Computed values

According to DFT (PBE), a 4H-germanium(0001) slab (space group No. 194) (slab thickness 13.4 Å, H-passivated) has a valence band maximum below the vacuum level of 4.36 eV.
At the HSE06 hybrid DFT level, the (110) surface of SiCO4 (space group C2221) (4.5 Å film) shows a calculated VBM–CBM gap of 8.33 eV.
At the PBE+D3(BJ) level, ZrSn3S8 (space group P2/m) shows a mean atomic volume of 22.5 Å³/atom.
At the DFT (PBEsol) level, a TiTa$_{2}$C$_{3}$(110) slab (space group No. 139) (8.8 Å thick film) shows a DOS near E$_{F}$ (about ±0.2 eV) of 0.236 states/eV per atom.
According to r2SCAN meta-GGA, a RuWN(100) slab (space group No. 129) (5.6 Å thick film) has a surface energy σ of 2.40 J m⁻².
At the PBE+D3(BJ) level, a Vac$_\text{In}$ (q = 0) center (site 3 of 4) in In$_{4}$TeSe$_{2}$S (space group No. 160) (supercell size: 32 atoms) (remark: doubtful: the moment doesn't fit the electron count, so bands are partly filled on this k-mesh) shows a total magnetic moment per cell of 0.527 μ_B and a largest local magnetic moment (spin contribution) of 0.028 μ_B.
According to vdW-DF, Mo$_{3}$PtTe$_{8}$ (space group No. 25) has a DOS near E$_{F}$ (about ±0.4 eV) of 0.394 states/eV per atom.
According to DFT (PBE), a ScYN$_{2}$(110) slab (space group No. 123) (11.8 Å thick film) has an E$_{vac}$ − E$_{CBM}$ of 3.12 eV.
At the HSE06@PBE level, a 2D form of tungsten diselenide shows a valence band maximum below the vacuum level of 5.25 eV.
According to PBE0, scandium aluminate (space group No. 161) has a calculated width of the largest electronic gap close to E$_{F}$ of 7.497 eV and a calculated energy of the lowest unoccupied state relative to the highest occupied state of 7.497 eV.
At the r2SCAN meta-GGA level, a Vac$_\text{Ga}$ (q = 0) center in a sheet of GaInS$_{2}$ (vs. pure elements, 36 atoms/cell) shows a formation energy of 2.83 eV.
At the LAK level, a (110)-oriented surface of tiemannite (mercury selenide) (20.0 Å thick film) shows an E$_{vac}$ − E$_{CBM}$ of 5.31 eV.
According to DFT-LDA, a ZnHgF$_{4}$(100) slab (space group No. 65) (14.0 Å thick film) has an E$_{vac}$ − E$_{CBM}$ of 6.88 eV.
According to DFT-LDA, CuAu-ordered GaInP$_{2}$ has a calculated VBM–CBM gap of 0.73 eV. Measurements on Ga0.5In0.5P (alloy, F-43m) find a band gap of 1.85 eV (direct).
According to DFT (PBE), Al$_{7}$Mg (space group No. 187) has a DOS near E$_{F}$ (about ±0.4 eV) of 0.400 states/eV per atom, a Γ-point frequency of the computational cell's topmost phonon branch of 319.2 cm^-1 and an enthalpy of mixing ΔH$_{mix}$ with respect to pure P63/mmc magnesium and P63/mmc aluminum of 6.140 meV/atom.
At the DFT (PBE) level, a neutral copper monovacancy in WMoCuAl5 intermetallic (space group P4/mmm, tetragonal) (supercell size: 32 atoms, reference: pure elements) (remark: doubtful: it includes the strain energy of another functional's geometry) shows a formation energy of 1.27 eV.
According to DFT (PBEsol), an AlMoB MAB phase(001) slab (7.7 Å thick film) has a work function φ of 4.43 eV.
At the r2SCAN meta-GGA level, GaBAl$_{2}$N$_{4}$ (space group No. 6) (remark: doubtful: it includes the strain energy of another functional's geometry) shows a formation energy of -1.06 eV/atom.
At the r2SCAN meta-GGA level, a Vac$_\text{Os}$ (q = 0) center in OsTiP (space group No. 157) (supercell size: 27 atoms) shows a DOS near E$_{F}$ (about ±0.4 eV) of 0.543 states/eV per atom.
At the DFT (PBEsol) level, a potassium lutetium tetrafluoride(11$\bar{2}$0) slab (space group No. 166) (5.9 Å thick film) (remark: doubtful) shows a valence band maximum below the vacuum level of 7.74 eV.
According to vdW-DF-cx, a Mg$_\text{Cd}$ center in cadmium chloride (space group No. 12) (1 in every 12 substituted) has a calculated width of the largest electronic gap close to E$_{F}$ of 3.539 eV and a calculated energy of the lowest unoccupied state relative to the highest occupied state of 3.539 eV. As measured, undoped CdCl2 (R-3m) has a band gap of 6.4 eV (single crystal, near-normal-incidence reflectance).
At the SevenNet-0 (machine-learned potential) level, TiZrHfPb$_{3}$O$_{9}$ (space group No. 8) shows a formation energy of -2.47 eV/atom.
At the PBEsol+D3 level, a lanthanum sulfide(010) slab (space group No. 62) (8.2 Å thick film) shows a valence band maximum below the vacuum level of 4.71 eV.
At the DFT (PBEsol) level, Nb$_{2}$Mn$_{2}$O$_{7}$ (space group No. 12) (remark: not the ground state) shows a density ρ of 4.455 g cm⁻³, an average nearest-neighbour interatomic distance of 1.894 Å, a unit-cell edge length a of 6.636 Å, a cell length b of 8.791 Å, a c-axis length of 5.326 Å and a lattice parameter β (conventional cell) of 102.0 °.
According to DFT (PBE), a WTaO$_{4}$(010) slab (space group No. 65) (14.2 Å thick film) has an average nearest-neighbour interatomic distance of 1.985 Å, a slab thickness d between the centres of the outermost atoms of 13.88 Å and a shortest interatomic contact of 1.867 Å.
At the PET-OMAD-S (machine-learned potential) level, a Vac$_\text{Hf}$ (q = 0) center in tetragonal hafnium dihydride (H-rich limit, 48-atom supercell) shows a formation energy of 0.20 eV.
At the PBE+D3(BJ) level, a Se$_\text{Sn}$ (q = 0) center (next to 4 S and 2 Se) in Sn$_{2}$SeS$_{3}$ (space group No. 164) (vs. pure elements, 36 atoms/cell) shows a formation energy of 1.91 eV.
According to DFT (PBE), a L12 GaFe$_{3}$(111) slab (space group No. 221) (4.2 Å thick film) has a DOS near E$_{F}$ (about ±0.2 eV) of 1.137 states/eV per atom and a largest local magnetic moment (spin contribution) of 2.582 μ_B.
According to MACE-MPA-0 (machine-learned potential), a Ti$_\text{In}$ center (site 2 of 2) in GaIn$_{3}$P$_{4}$ (space group No. 38) (1 in every 12 substituted) has a substitution energy E$_{sub}$ of -0.21 eV.
At the DFT (PBE) level, palladium diselenide (space group No. 205) shows a formation energy of -0.26 eV/atom.
At the MACE-MPA-0 (machine-learned potential) level, Al$_{4}$ZnNi (space group No. 97) shows a formation energy of -0.22 eV/atom.
According to PBE+D3(BJ), a 2D form of 2H epsilon-gallium selenide (N = 2 layers) has a cleaving energy of 0.31 J m⁻².